Simulation summary

## EuMnSbF [Pmmn], at 3 GPa
r2SCAN meta-GGA results
net spin moment: 0.00 μB per atom

## Sr6SnSiNF [F-43m, no. 216]
GW (G₀W₀@r2SCAN) results
computed lowest direct bandgap: 0.451 eV

## CsTlCu2Br3Cl [P1, no. 1], biaxially strained by -1.2% in the (001) plane
DFT (PBEsol) results
remark: without LO-TO splitting
highest Γ-point phonon frequency: 362 1/cm

## 2H-silicon carbide
PET-MAD-S 1.6 (machine-learned potential) results
volume per atom: 10.4 Å^3/atom
experiment: volume = 10.34 Å³/atom (diffraction)

## Ir2SbAsSe2 [P21], -1.5% uniaxial strain along [001]
DFT (PBEsol) results
total (electronic + ionic) dielectric constant: 23.1

## HfRuIrSi2 [I-4m2, no. 119]
DFT (PBEsol) results
compression modulus: 221 GPa

## KSrNb2O6 [P4/mmm]
DFT (PBEsol) results
a-axis lattice constant: 5.658 Å
lattice constant c: 4.001 Å
theoretical density: 5.295 g/cm³
mean distance to the closest neighbouring atom: 2.163 Å

## LaHfNi2 [Amm2, no. 38]
GAM results
volume per atom: 19.7 Å^3/atom

## ScSb2O4Cl [P4/mmm, no. 123]
r2SCAN meta-GGA results
E_form: -2.19 eV atom⁻¹

## SrRhAl4Si2 [P4/mmm]
mBEEF results
volume per atom: 18.1 Å^3/atom

## Zr2Ti2CoIrSi4 [C222, no. 21]
DFT-LDA results
remark: doubtful: it includes the strain energy of another functional's geometry
E_form: -0.74 eV atom⁻¹

## Pb2Si3 [C2/m, no. 12]
DFT (PBEsol) results
compression modulus: 53 GPa